We ran DFT (PBEsol) on InNbO4 (space group Cmmm) and found that its bulk modulus is 185 GPa. As measured, InNbO4 (P2/c) has a bulk modulus of 179 GPa (powder, synchrotron X-ray diffraction under pressure).
We ran HSE03 on SrPt2ZnAl (space group I-4m2) and found that its bulk modulus is 93 GPa.
We ran EAM (force field) on Ni3Au3Pd2 (space group C222) and found that its bulk modulus is 156 GPa.
We ran vdW-DF on RbCuSe (space group P-6m2) and found that its bulk modulus is 34 GPa.
We ran MACE-MPA-0+D3(BJ) (machine-learned potential) on Ti₂Sn₃S₁₀ (space group P3̄m1) and found that its bulk modulus is 47 GPa.
We ran DFT (PBEsol) on ordered In₁.₂₅Ga₀.₂₅Al₀.₅O₃ (space group P1) and found that its bulk modulus is 173 GPa.
When MgSnN2 (space group I-42d) is calculated with PET-OMAD-S (machine-learned potential), the bulk modulus is 126 GPa.
When Ba₂ZnAgN (space group P4/mmm) is calculated with DFT (PBEsol), the bulk modulus is 46 GPa.